Computed values

r2SCAN predicts that BiMgBaF [#129] has a calculated density of 6.030 g/cc, an average nearest-neighbor distance ⟨d_NN⟩ of 2.814 Å, a unit-cell parameter a of 4.660 Å, a lattice parameter c of 9.882 Å and a mean Bi-site bond distance (CN = 4) of 2.942 Å. Measurements on it find a = 4.636, c = 9.86 Å (LaOAgS-type (1111) tetragonal, 293 K, powder XRD).
HSE06 predicts that AgSrO₂ [#123] has a near-Fermi-level density of states (DOS, window half-width ≈ 0.2 eV) of 0.127 states/eV per atom.